Calculated properties

In experiments on Ca2InSbO6 (P21/c), the band gap is 4.5 eV (powder, diffuse reflectance). We ran RS-DDH on monoclinic Ca$_2$InSbO$_6$ [C2/m] and found that its calculated band gap E$_g$ is 4.66 eV.
Experiment gives NiPSe3 (C2/m) an optical gap of 1.2 eV. When NiPSe3 [C2/m] is calculated with HSE (remark: not the ground state), the calculated band gap E$_g$ is 1.59 eV.
We ran HSE on Ca2Sb [P4/nmm] (on the lattice of Y2Sb) and found that its calculated band gap E$_g$ is 0.00 eV.
When monoclinic hafnium niobium titanium nitride HfNbTi$_2$N$_2$ [Pm] is calculated with optB88-vdW, the calculated band gap E$_g$ is 0.00 eV.
We ran HSE on Mg3ZnS3Te [Pm] and found that its calculated band gap E$_g$ is 2.90 eV.
When Ga3NAs2 [P3m1] (+2.4% biaxial strain in the (10-10) plane) is calculated with rSCAN, the calculated band gap E$_g$ is 0.00 eV.
When monoclinic potassium gold copper selenide K$_2$AuCuSe$_2$ [C2/m] is calculated with DD-r2SCANH, the calculated band gap E$_g$ is 2.90 eV.
When Zr6Ag3Al2In [Cmmm] is calculated with HSE03, the calculated band gap E$_g$ is 0.00 eV.
As measured, unstrained Y2O3 (Ia-3) has a band gap of 5.6 eV (approximate value). We ran HSE on monoclinic Y$_2$O$_3$ (applied [100]–[010] shear of +3.38%) and found that its calculated band gap E$_g$ is 5.57 eV.
When orthorhombic BeSiN2 [Pna21] (at 2.5 GPa) is calculated with HSE, the calculated band gap E$_g$ is 6.50 eV.
We ran HSE on Li4AuCl3 [Pm-3m] and found that its calculated band gap E$_g$ is 4.21 eV.
When hexagonal LiICl$_2$ [P6$_3$/mmc] is calculated with r2SCAN+D4, the calculated band gap E$_g$ is 1.07 eV.
We ran RS-DDH on tetragonal ordered RbLiS$_{0.5}$Se$_{0.5}$ [P4mm] and found that its calculated band gap E$_g$ is 4.34 eV.
When CsGaS$_2$-mC16 [C2/c] is calculated with r2SCAN+D3(BJ), the calculated band gap E$_g$ is 3.76 eV.
We ran HLE17 on tetragonal barium thallium vanadium oxide Ba$_2$TlVO$_6$ [I4/m] and found that its calculated band gap E$_g$ is 1.42 eV.
We ran r2SCAN+D3(BJ) on monoclinic magnesium hafnium oxide Mg$_2$HfO$_4$ [C2/m] and found that its calculated band gap E$_g$ is 4.45 eV.